Within PBEsol, Pt6Fe3ScZr2 (C2/m) is found to have a DOS near EF (about ±0.4 eV) of 0.621 states/eV per atom, a DOS spin polarization near EF of -78.03 %, a G_Hill of 108.7 GPa, an E_Hill of 278.7 GPa, a highest phonon frequency at q = 0 for the cell used in the calculation of 267.1 cm⁻¹ and a maximum local spin moment of 2.397 Bohr magnetons. Nb5Ag (Cmmm) (on the lattice of Nb5Cu) was studied in r2SCAN+rVV10, where its DOS near EF (about ±0.2 eV) equals 0.885 states/eV per atom. Within MACE-MPA-0+D3(BJ) (machine-learned potential), AlInCu2OSe3 (P1) is found to have a formation energy of -0.72 eV/atom. Within evGW0@r2SCAN, ordered In0.4Ga0.4Al0.2As (R3m) (cell parameters taken from In2Ga2AlP5) is found to have a theoretical band gap Eg of 1.52 eV. Within LAK, CaPdRhGe2 (I-4m2) is found to have a formation energy of -0.68 eV/atom. tetragonal perovskite strontium hafnium oxide (biaxially strained by -1.5% in the (110) plane) was studied in LC-ωPBE, where its theoretical band gap Eg equals 11.27 eV. Experiment gives unstrained SrHfO3 (cubic perovskite, Pm-3m) a band gap of 6.1 eV. Within PET-MAD-S 1.6+D3(BJ) (machine-learned potential), Ca3SeC3 (P-6m2) is found to have a formation energy of -0.85 eV/atom. Within r2SCAN, AgLa2Si (Pmmm) is found to have a theoretical band gap Eg of 0.00 eV. InCsSe2 (C2/c) was studied in RS-DDH, where its theoretical band gap Eg equals 3.60 eV. As measured, InCsSe2 (phase not stated) has a band gap of 2.81 eV. ordered TlCd0.5Zn0.5F3 (P4/mmm) (biaxially strained by -1.2% in the (001) plane) was studied in HSE06, where its theoretical lowest direct bandgap equals 5.273 eV, its strain energy Es equals 2.134 meV per atom and its average in-plane stress (σxx + σyy)/2 (tensile > 0) equals -1.544 GPa. AlGaAg2Sr (Imm2) (cell parameters taken from SrAg2GaSn) was studied in PBEsol, where its DOS near EF (about ±0.2 eV) equals 0.539 states/eV per atom, its direction-averaged ωp equals 5.244 eV and its directionally averaged resistivity–mean free path product equals 13.43 10⁻¹⁶ Ω m². Within r2SCAN, Pt2PbSrBa2O6 (Cm) (biaxially strained by +1.6% in the (010) plane) is found to have a strain energy Es of 4.746 meV per atom and an average in-plane stress (σxx + σyy)/2 (tensile > 0) of 2.737 GPa. Within vdW-DF-C09, Co2N (dicobalt nitride) (Pnnm) is found to have an average volume per atom of 8.9 Å³/atom. Experiment gives Co2N (Pnnm) a volume of 9.52 Å³/atom (diffraction). Within HSE06, ScLuN2 (R3m) is found to have a theoretical band gap Eg of 0.82 eV. Sr2V2O7 (distrontium divanadate) (C2/m) was studied in LAK, where its theoretical lowest direct bandgap equals 3.980 eV. In the lab, Sr2V2O7 (P-1) shows a band gap of 2.97 eV (powder, UV-visible absorption edge). hexagonal tricobalt nitride (+1.5% uniaxial deformation along [0001]) was studied in LDA, where its DOS near EF (about ±0.2 eV) equals 1.333 states/eV per atom, its DOS spin polarization near EF equals -39.03 % and its maximum local spin moment equals 0.770 Bohr magnetons.